First-principles data

formula	space group	theory	bulk modulus B [GPa]	experiment
HgS	P6$_3$mc	PET-OMAD-S (machine-learned potential)	59	HgS (P3221): bulk modulus = 19.4 GPa (powder, high-pressure X-ray diffraction to 20 GPa)
AuCu3-type MgPd$_3$	-	PET-OMAD-S (machine-learned potential)	148	-